DFT results

PBEsol run on cadmium(II) telluride, thin (110)-oriented layer, thickness ≈ 9 Å finished: ionization energy = 5.3 eV
revPBE run on Al2NP [P3m1], (11-20) face, t_film = 5.2 Å finished: ionization energy = 5.3 eV
PBEsol run on titanium(IV) oxide-II [Pbcn], (001) face, t_film = 9.8 Å finished: ionization energy = 7.0 eV; vs experiment: TiO2 (P42/mnm): ionisation energy = 7.36 eV (single crystal, (001) face, photoelectron spectroscopy)
BLYP run on scheelite zirconium orthogermanate, (001) face, t_film = 10.5 Å finished: ionization energy = 7.4 eV
LDA run on GeAsSe [Pnna], atomically thin sheet, N = 2 layers finished: ionization energy = 5.6 eV
PBE+D2 run on wurtzite AlSb [P63mc], (11-20) surface, 10.9 Å film finished: ionization energy = 5.0 eV; vs experiment: AlSb (phase not stated): ionisation energy = 5.22 eV (photothreshold)
PBEsol run on ScInAl2N4 [P3m1], (11-20) face, t_film = 5.0 Å finished: ionization energy = 4.8 eV
WC run on InCu3O2 [R-3m], (0001) face, t_film = 9.8 Å finished: ionization energy = 4.6 eV